Calculated properties

1. CaLa2Bi2 (space group I4/mmm): r2SCAN density 6.94 g/cm³, energy above competing phases 35 meV/atom, cohesive energy 3.95 eV/atom, states at Fermi level 0.56 per eV per atom
2. Na2N2F (space group R-3m): r2SCAN+rVV10 shear modulus 27 GPa, Young's modulus 68 GPa
3. CuMnTiS4 (space group Imma): r2SCAN density 3.94 g/cm³, energy above competing phases 3 meV/atom, cohesive energy 4.45 eV/atom, states at Fermi level 0.27 per eV per atom
4. Sc3As2S (space group Immm), gap: HSE06, wavelength: 365, period: 100, width: 30, height: 150: PBEsol, with independent particles film's refractive index n at 365 nm 2.81, film's extinction coefficient k at 365 nm 2.05
5. Sr3Ge2O7 (space group I4/mmm): HSE06 computed least direct gap 3.94 eV, computed band gap with spin-orbit coupling 3.38 eV
6. calcium zirconium borate (space group R-3), wavelength: 589: HSE06 with independent particles absorption coefficient at 589 nm on HSE06's bands 0 per μm, electronic permittivity by independent particles on HSE06's bands 3.04, Abbe number on HSE06's bands 53.9
7. cadmium diphosphide (space group Pna2_1): Boltzmann equation in r2SCAN share of the lattice thermal conductivity that is tunnelling between modes at 300 K by the Boltzmann equation in r2SCAN 0.56 %, ratio of the best direction's lattice thermal conductivity to the worst's at 300 K by the Boltzmann equation in r2SCAN 1.15, lattice thermal conductivity in its worst direction at 300 K by the Boltzmann equation in r2SCAN 8.75 W/(m K), mean width of the phonons, as a share of their frequency, at 300 K by the Boltzmann equation in r2SCAN 1.06 %, mean lattice thermal conductivity in r2SCAN at 300 K 9.2 W/(m K); vs lab value: CdP2 (P43212): thermal conductivity = 15 W/(m K) (single crystal, 300 K)
8. La2Co2Ge2N (space group C2/m): r2SCAN shear modulus 48 GPa, Young's modulus 124 GPa